Calculations on rocksalt cesium hydride with GGA-PBEsol (remark: without LO-TO splitting) yield a highest zone-center phonon frequency of 402 cm⁻¹.

Calculations on alpha-CsCl in Pm-3m with DFT-LDA (remark: without LO-TO splitting) yield a highest zone-center phonon frequency of 112 cm⁻¹. In experiments on CsCl (Pm-3m), the highest zone-centre phonon is 101 cm⁻¹ (film, far-infrared transmission).

With GGA-PBEsol, we obtain for SnGeSi4 in I-4m2, #119 (+4.5% equibiaxial strain in (001)) (remark: without LO-TO splitting) a highest zone-center phonon frequency of 415 cm⁻¹.

Calculations on γ-titanium aluminide (-1.5% equibiaxial strain in (001)) with GGA-PBEsol (remark: without LO-TO splitting) yield a highest zone-center phonon frequency of 310 cm⁻¹.

With PET-OMAD-S (machine-learned potential), we obtain for γ-TiCu in P4/nmm, #129 (remark: without LO-TO splitting) a highest zone-center phonon frequency of 304 cm⁻¹.

Calculations on NiCuAl2 in P4/mmm, #123 (using the PtCuAl2 cell parameters) with PET-OMat-S (machine-learned potential) (remark: without LO-TO splitting) yield a highest zone-center phonon frequency of 285 cm⁻¹.

With PET-OMAD-S (machine-learned potential), we obtain for Heusler HfPd2Al in Fm-3m, #225 (pressure: 8 GPa) (remark: without LO-TO splitting) a highest zone-center phonon frequency of 263 cm⁻¹.

Calculations on aluminum arsenide (uniaxial strain ∥ [001]: +0.8%) with PET-OMAD-S (machine-learned potential) (remark: without LO-TO splitting) yield a highest zone-center phonon frequency of 350 cm⁻¹. In experiments on unstrained AlAs (zinc blende, F-43m), the highest zone-centre phonon is 363 cm⁻¹ (Raman).

Calculations on ZrTiHf2N4 in I-4m2, #119 with GGA-PBEsol (remark: without LO-TO splitting) yield a highest zone-center phonon frequency of 559 cm⁻¹.

Calculations on MoTaC2 in R3m, #160 with GGA-PBEsol (remark: without LO-TO splitting) yield a highest zone-center phonon frequency of 645 cm⁻¹.

With GGA-PBEsol, we obtain for B2NP in P-4m2, #115 (remark: without LO-TO splitting) a highest zone-center phonon frequency of 910 cm⁻¹.

Calculations on AuAg2In in P-6m2, #187 with PET-OMat-S (machine-learned potential) (remark: without LO-TO splitting) yield a highest zone-center phonon frequency of 158 cm⁻¹.

With PET-OMAD-S+D3(BJ) (machine-learned potential), we obtain for GaAlSb2 in P-4m2 (remark: without LO-TO splitting) a highest zone-center phonon frequency of 335 cm⁻¹.

Calculations on rock-salt BaS in Fm-3m with GGA-PBE (remark: without LO-TO splitting) yield a highest zone-center phonon frequency of 136 cm⁻¹. Experimentally, it has a highest zone-centre phonon of 150 cm⁻¹ (infrared reflection TO mode).

With GGA-PBEsol, we obtain for ordered AlSb0.25As0.75 in I-42m, #121 (remark: without LO-TO splitting) a highest zone-center phonon frequency of 368 cm⁻¹.

With PET-OMAD-S (machine-learned potential), we obtain for zincblende boron phosphide (remark: without LO-TO splitting) a highest zone-center phonon frequency of 791 cm⁻¹. Experiment gives it a highest zone-centre phonon of 794 cm⁻¹ (zinc blende, 300 K, Raman scattering).

With DFT-LDA, we obtain for MgLi2O2 in P-3m1 (remark: without LO-TO splitting) a highest zone-center phonon frequency of 629 cm⁻¹.

Calculations on AgCuAl2 in P2/m, #10 with GGA-PBEsol (remark: without LO-TO splitting) yield a highest zone-center phonon frequency of 342 cm⁻¹.

With PET-OMAD-S (machine-learned potential), we obtain for SbAl3As4 in P-43m, #215 (remark: without LO-TO splitting) a highest zone-center phonon frequency of 331 cm⁻¹.

With r²SCAN, we obtain for HfPdSi in F-43m, #216 (remark: without LO-TO splitting) a highest zone-center phonon frequency of 269 cm⁻¹.

With r²SCAN, we obtain for alpha-tungsten carbide (remark: without LO-TO splitting) a highest zone-center phonon frequency of 618 cm⁻¹.

Calculations on 3C-aluminum nitride with optB86b-vdW (remark: without LO-TO splitting) yield a highest zone-center phonon frequency of 649 cm⁻¹. In experiments on AlN (F-43m), the highest zone-centre phonon is 646 cm⁻¹ (film, infrared spectroscopic ellipsometry).

Calculations on B4 magnesium selenide (pressure: 6 GPa) with GGA-PBEsol (remark: without LO-TO splitting) yield a highest zone-center phonon frequency of 324 cm⁻¹.

With GGA-PBE, we obtain for kotulskite (PdTe) in P63/mmc (remark: without LO-TO splitting) a highest zone-center phonon frequency of 164 cm⁻¹.

Calculations on TiRuCN in P3m1, #156 with MACE-MPA-0 (machine-learned potential) (remark: without LO-TO splitting) yield a highest zone-center phonon frequency of 453 cm⁻¹.

Calculations on V3MoAl2N2 in P3m1, #156 with MACE-MPA-0 (machine-learned potential) (remark: without LO-TO splitting) yield a highest zone-center phonon frequency of 559 cm⁻¹.

Calculations on β′-AuZn with GGA-PBEsol (remark: without LO-TO splitting) yield a highest zone-center phonon frequency of 144 cm⁻¹.

Calculations on TaTiC2 in P4/mmm, #123 with GGA-PBEsol (remark: without LO-TO splitting) yield a highest zone-center phonon frequency of 643 cm⁻¹.

Calculations on Li2CuPb in F-43m, #216 with r²SCAN (remark: without LO-TO splitting) yield a highest zone-center phonon frequency of 354 cm⁻¹.

With GGA-PBEsol, we obtain for Ba2BeN2 in I4/mmm (remark: without LO-TO splitting) a highest zone-center phonon frequency of 1181 cm⁻¹.

Calculations on ZrWTi2C4 in I-4m2, #119 with GGA-PBEsol (remark: without LO-TO splitting) yield a highest zone-center phonon frequency of 696 cm⁻¹.

With GGA-PBEsol, we obtain for GaF3 in R-3c (remark: without LO-TO splitting) a highest zone-center phonon frequency of 641 cm⁻¹.